Calculated properties

With HISS, we obtain for the tetragonal MgZn3O4 (1 0 0) surface (space group I4/mmm) (t_film = 4.3 Å) a calculated bandgap energy of 3.49 eV. In the lab, MgZn3O4 (alloy, P63mc) shows a band gap of 3.83 eV (film, optical absorption). Calculations on a Ge substitutional on As in tetragonal InAsS4 (space group I-4) (1 out of 5) with WC yield a net spin magnetic moment per cell of 0.952 μB and a largest single-site spin moment (m_max) of 0.136 μB. With DFT-PBEsol, we obtain for a neutral vacancy on the Mn sublattice (site 1 of 2) in tetragonal Mn3PtN (space group P-4m2) (40-atom supercell) a density of states N(E) averaged over approximately EF ± 0.4 eV of 0.746 states/eV per atom, a DOS spin polarization near EF of 1.04 %, a net spin magnetic moment per cell of 3.973 μB and a largest single-site spin moment (m_max) of 2.693 μB. With DFT-r2SCAN, we obtain for La4NiPt5Mn2Si8 (space group Fmm2) an average volume per atom of 18.0 Å³/atom. Calculations on As substituting for Mo in BaMoO4 (space group C2/c) (1 in 4) with DFT-r2SCAN (remark: doubtful) yield a substitution energy of 5.40 eV. Calculations on the tetragonal Li4UO5 (1 1 0) surface (space group I4/m) (t_film = 18.9 Å) with PBEsol+SOC yield a calculated bandgap energy of 1.70 eV. Calculations on a neutral Si interstitial in tetragonal dimagnesium silicate (Mg2SiO4) (space group I-42d) (56-atom host supercell, chemical potentials taken from the elemental phases) with DFT (LDA) (remark: doubtful: it includes the strain energy of another functional's geometry) yield an E_f of 4.45 eV. With DFT-r2SCAN, we obtain for cubic RbK2Bi (space group Fm-3m) a lattice parameter along the a axis of 8.688 angstrom. Calculations on TaPt (space group P4/nmm) with r2SCAN+D3(BJ) yield a density of states N(E) averaged over approximately EF ± 0.2 eV of 0.427 states/eV per atom and an average Fermi velocity of 5.638 10⁵ m/s. With TASK, we obtain for Hf substituting for Sn in Cu2ZnSnS4 (space group I-42m) (20% Hf) a calculated width of the largest electronic gap close to EF of 1.045 eV and a calculated energy gap between occupied and unoccupied states of 1.045 eV. With DFT (LDA), we obtain for a Cu substitutional on Ga in rhombohedral gallium monosulfide (GaS) (space group R-3m) (1 out of 14) a calculated width of the largest electronic gap close to EF of 0.897 eV and a calculated energy gap between occupied and unoccupied states of 0.292 eV. In the lab, GaS (3-layer polytype, R-3m) shows a band gap of 2.55 eV (film, room-temperature photoluminescence). With r2SCAN+D3(BJ), we obtain for Zr3S5Te (space group R3) an E_form of -1.72 eV atom⁻¹.